Computed values

Crystal & Space group & Case & Functional & V/N [Å3/atom] & experiment \\
\hline
Pd2PtAl & P4/mmm & - & SG4 & 14 & - \\
tetragonal CaRu2P2 & I4/mmm & - & PET-OMat-S (machine-learned potential) & 16 & - \\
LiBa4CuC2O10 & I-42m & - & r2SCAN & 14 & - \\
delafossite AgAlO2 & R-3m & under 3 GPa & LDA & 10 & AgAlO2 (P63/mmc) at ambient pressure: volume 11.09 Å³/atom (diffraction) \\
hexagonal KInSi & P-6m2 & - & PBEsol+D3(BJ) & 29 & - \\
trigonal CaTc2O8 & P-3m1 & - & r2SCAN+D3(BJ) & 15 & - \\
CaAg3B & P-6m2 & - & PBEsol & 18 & - \\
B20 PdAl & - & biaxial ε∥ = -1%, (001) plane & PBEsol & 14 & - \\